We ran PBEsol on YCuSe₂ [Pnma] (remark: without LO-TO splitting) and found that its top zone-centre optical mode is 251 cm^-1. We ran PET-OMat-S (machine-learned potential) on Sn3C [Imm2] (remark: without LO-TO splitting) and found that its top zone-centre optical mode is 1485 cm^-1. When 1T-NbSe₂ is calculated with r²SCAN+D3(BJ) (remark: without LO-TO splitting), the top zone-centre optical mode is 311 cm^-1. We ran HSE06 on CaCu₄P₂ [R3̄m] ((0001)-plane biaxial strain: +1%, cell clamped out of plane) (remark: without LO-TO splitting) and found that its top zone-centre optical mode is 287 cm^-1. When rock-salt VC (applied [110]–[001] shear of +3.38%) is calculated with r2SCAN (remark: without LO-TO splitting), the top zone-centre optical mode is 533 cm^-1. We ran HSE06 on ordered Sc₂In₀.₅Al₀.₅ [P6̄m2] (applied [0001]–[11̄00] shear of +3%) (remark: without LO-TO splitting) and found that its top zone-centre optical mode is 282 cm^-1. Experimentally, CdTe (F-43m) has a highest zone-centre phonon of 141 cm⁻¹ (Raman scattering). When hexagonal CdTe is calculated with HSE06 (remark: without LO-TO splitting), the top zone-centre optical mode is 141 cm^-1. We ran PBEsol on Cs₄RbCuO₂Te [P4/mmm] (applied [110]–[001] shear of +3.38%) (remark: without LO-TO splitting) and found that its top zone-centre optical mode is 608 cm^-1.